Nb3SnS6 (P6322): theory against experiment

Lattice constant a. Calculations give 5.83 Å with r2SCAN. Measurements give 5.778 Å (single crystal, single-crystal X-ray diffraction).

Lattice constant c. Calculations give 14.47 Å with r2SCAN. Experiment gives 14.394 Å (single crystal, single-crystal X-ray diffraction).